Calculated properties

CdI2-type titanium ditelluride was studied in DFT-r2SCAN, where its cell volume per atom equals 28.8 Å3/atom. Experimentally, TiTe2 (P-3m1) has a volume of 26.76 Å³/atom (diffraction).

Li3Mn3GeAs2 [P-62m] was studied in DFT-r2SCAN (remark: the magnetic order is undecided), where its maximum magnetic moment on an individual atom equals 4.17 μB, its magnetic polarization J equals 0.00 T, its abs((N_↑ − N_↓)/(N_↑ + N_↓)) at EF equals 0.0 % and its min(E_non-FM) − EFM equals -127 meV per magnetic atom.